DFT results

| compound | space group | case | theory | result | observed |
|---|---|---|---|---|---|
| berndtite (SnS2) | P-3m1, #164 | -3.6% uniaxial strain along [1-100] | PBE+D3(BJ) | static dielectric constant 15.0 | unstrained SnS2 (P-3m1): static permittivity = 17.8 (in the basal plane, infrared reflectivity) |
| orthorhombic NbScO4 | Cmmm, #65 | - | MACE-MPA-0 (machine-learned potential) | shear modulus (Hill average) 81.32 GPa; Young's modulus (Hill average) 210.9 GPa; Poisson's ratio (Hill average) 0.297; longitudinal speed of sound in a polycrystal 7.876 km/s; transverse speed of sound in a polycrystal 4.232 km/s; elastic Debye temperature 609.4 K | - |
| CrVO3 | R32 | - | PBE | largest spin moment on one atom 2.571 μB | - |
| cubic TiMo | Pm-3m, #221 | - | PBEsol | bulk modulus 186 GPa | - |
| TiCoNi2Al4 | Pm | on the lattice of TiCoNi2Si4 | WC | density of states within about 0.2 eV of the Fermi level 0.575 states/eV per atom | - |
| orthorhombic Cd4Mg2SeTe5 | Pmm2, #25 | - | PET-MAD-S 1.6 (machine-learned potential) | lowest optical phonon at the zone centre (negative if imaginary) 24.23 cm⁻¹ | - |
| wurtzite AlN | P63mc, #186 | - | PBE | bulk modulus 195 GPa | bulk modulus = 211 GPa |
| tetragonal B2NSb | P-4m2, #115 | - | WC | calculated band gap 0.00 eV | - |